{"compound": "Sr2TiRuO6", "space_group": "I4/m", "method": "SevenNet-0 (machine-learned potential)", "remark": "without LO-TO splitting", "highest Γ-point phonon frequency [cm^-1]": 727}
{"compound": "CeTi2Ga2Sb", "space_group": "P4mm", "system": "at 2 GPa", "method": "DFT (PBE)", "remark": "doubtful", "DOS within ~0.2 eV of E_F [states/eV per atom]": 1.643}
{"compound": "TiMg2GeO6", "space_group": "R3, No. 146", "method": "DFT (PBEsol)", "harmonic mean of the directional hole effective masses [m₀]": 1.596}
{"compound": "Ga2AlLi2As", "space_group": "P3m1, No. 156", "system": "-1.5% biaxial strain in the (10-10) plane", "method": "PET-OMat-S (machine-learned potential)", "average volume per atom [A^3/atom]": 18.0}
{"compound": "WNbO5", "space_group": "I4mm, No. 107", "system": "at 8 GPa", "method": "DFT (PBE)", "relative change in volume ΔV/V_0 [%]": -5.754}
{"compound": "SnSi2CGe2", "space_group": "Cm, No. 8", "system": "+1.2% biaxial strain in the (001) plane", "method": "r2SCAN meta-GGA", "length of lattice vector a [Å]": 12.71, "unit-cell parameter b [Å]": 3.726, "unit cell dimension c [Å]": 5.352, "density [g/cc]": 4.795, "nearest-neighbor distance averaged over all atoms [Å]": 2.152, "shortest Si–neighbor distance in the first coordination shell [Å]": 1.901}
{"compound": "HfN", "space_group": "P63mc, No. 186", "method": "RPBE", "average volume per atom [A^3/atom]": 15.1, "lab value": "HfN (Fm-3m): volume = 11.53 Å³/atom (diffraction)"}
{"compound": "GaN", "system": "+1.5% biaxial strain in the (0001) plane", "method": "HSE06@PBE", "computed E_g [eV]": 3.00, "lab value": "unstrained GaN (P63mc): band gap = 3.39 eV (300 K)"}
{"compound": "CoTe", "space_group": "P63/mmc, No. 194", "method": "DFT (PBEsol)", "DOS within ~0.2 eV of E_F [states/eV per atom]": 0.763, "mean Fermi velocity ⟨v_F⟩ [10⁵ m/s]": 3.742}
{"compound": "Ru2CaBaO6", "space_group": "Imm2, No. 44", "system": "on the lattice of BaSrRu2O6", "method": "HSEsol", "largest atomic spin magnetic moment [Bohr magnetons]": 1.150}
{"compound": "orthorhombic tridymite (SiO2)", "space_group": "C2221, No. 20", "method": "non-SCC DFTB (tight binding)", "average volume per atom [A^3/atom]": 13.9, "lab value": "volume = 15.08 Å³/atom (diffraction)"}
{"compound": "brookite TiO2", "space_group": "Pbca, No. 61", "method": "SevenNet-0 (machine-learned potential)", "lowest optical-branch frequency at the BZ center (negative for an imaginary mode) [cm^-1]": 100.8}
{"compound": "NiCoSi", "space_group": "F-43m, No. 216", "method": "DFT (PBE)", "magnetic moment [μB/atom]": 0.50}
{"compound": "MnBr2", "space_group": "C2/m, No. 12", "system": "+1.6% biaxial strain in the (001) plane", "method": "r²SCAN+rVV10", "remark": "doubtful", "harmonic mean of the directional hole effective masses [m₀]": 1.386}
{"compound": "LuInGa2O6", "space_group": "R3", "system": "+1.6% biaxial strain in the (0001) plane", "method": "PET-MAD-S 1.6 (machine-learned potential)", "average volume per atom [A^3/atom]": 11.5}
{"compound": "ZnGeN2", "space_group": "Pna21, No. 33", "system": "on the lattice of ZnSiN2", "method": "PBE0@PBE", "computed E_g (direct) [eV]": 4.355, "lab value": "unstrained ZnGeN2 (orthorhombic, Pna21): band gap = 3.3 eV (direct)"}
{"compound": "GeSi5C6", "space_group": "P3m1, No. 156", "method": "r²SCAN+rVV10", "computed E_g [eV]": 2.08}
{"compound": "SbB3N4", "space_group": "Pmm2", "system": "on the lattice of AlB3N4", "method": "DFT-LDA", "DOS within ~0.2 eV of E_F [states/eV per atom]": 0.364}
{"compound": "GeSb2Te4", "space_group": "I-4m2, No. 119", "method": "r2SCAN meta-GGA", "average volume per atom [A^3/atom]": 31.8}
{"compound": "In11Ni2Fe4Gd5", "space_group": "Cmmm, No. 65", "method": "PBE+U", "average volume per atom [A^3/atom]": 21.5}
{"compound": "ReCrS4", "space_group": "P2/m, No. 10", "method": "PET-OMat-S (machine-learned potential)", "bulk modulus K [GPa]": 59}
{"compound": "4H-Ag", "space_group": "P63/mmc", "method": "DFT (PBE)", "DOS within ~0.2 eV of E_F [states/eV per atom]": 0.273, "mean Fermi velocity ⟨v_F⟩ [10⁵ m/s]": 13.56}
{"compound": "CaGdPt2B2", "space_group": "Pmc21", "method": "PBE+U", "magnetic moment [μB/atom]": 0.00}
{"compound": "Tl2Pd9Gd", "space_group": "R-3m, No. 166", "method": "PBE+U", "E_f [eV atom⁻¹]": -0.30}
{"compound": "Bi4Pd4CaBa", "space_group": "I4/mmm, No. 139", "method": "PET-OMAD-S (machine-learned potential)", "lowest optical-branch frequency at the BZ center (negative for an imaginary mode) [cm^-1]": -41.81}
{"compound": "LaGe2SbTe5", "space_group": "P3m1, No. 156", "system": "on the lattice of YGe2SbTe5", "method": "DFT (PBEsol)", "computed E_g (direct) [eV]": 0.585}
{"compound": "B2 AgMg", "method": "DFT-LDA", "DOS within ~0.4 eV of E_F [states/eV per atom]": 0.275}
{"compound": "ZnCdS2", "space_group": "P3m1, No. 156", "method": "DFT (PBEsol)", "average volume per atom [A^3/atom]": 21.9}
{"compound": "Mn2SeTe", "space_group": "Cm, No. 8", "system": "-1% biaxial strain in the (010) plane", "method": "DFT (PBEsol)", "largest atomic spin magnetic moment [Bohr magnetons]": 3.992, "E(ε) − E(0) [meV/atom]": 0.889, "mean in-plane stress σ_∥ (positive = tensile) [GPa]": -0.515}
{"compound": "GaInAsP", "space_group": "Cm, No. 8", "system": "-2% biaxial strain in the (010) plane", "method": "PET-OMat-S (machine-learned potential)", "E(ε) − E(0) [meV/atom]": 7.743, "mean in-plane stress σ_∥ (positive = tensile) [GPa]": -2.505}
{"compound": "Ga2InSc3N6", "space_group": "Cm, No. 8", "system": "+1.5% biaxial strain in the (001) plane, other dimensions held", "method": "DFT (PBEsol)", "CBM effective mass [m₀]": 0.47}
{"compound": "Si3V2CN4", "space_group": "R-3m, No. 166", "method": "DFT-LDA", "DOS within ~0.2 eV of E_F [states/eV per atom]": 0.407}